First-principles data

| crystal | symmetry | functional | volume [Å^3/atom] | lab value |
|---|---|---|---|---|
| Sr2GaSbO6 | P2_1/m, #11 | r2SCAN | 12.3 | - |
| BaHgSn | P6_3/mmc, #194 | PBE | 34.9 | volume = 33.17 Å³/atom (diffraction) |
| alpha-TiO | C2/m, #12 | r2SCAN | 10.7 | volume = 10.80 Å³/atom (diffraction) |
| KLiSr2F6 | Cmc21 | r2SCAN | 16.6 | - |
| CoIr4Al5 | P4/mmm, #123 | r2SCAN | 13.0 | - |
| KBi2O3I | P6mm, #183 | r²SCAN+rVV10 | 31.0 | - |
| Ca2Cu2In | P4/mbm, #127 | r2SCAN | 22.3 | - |
| NpPS | P21/m | r2SCAN | 20.7 | - |
| LiCuS | Fddd, #70 | HSE06 | 16.9 | - |
| Mg3Ag4Zn | I4/mmm | r2SCAN | 17.3 | - |
| LuOCl | R-3m | rev-vdW-DF2 | 18.4 | - |
| LiZrP | Pnma, #62 | r2SCAN | 15.6 | - |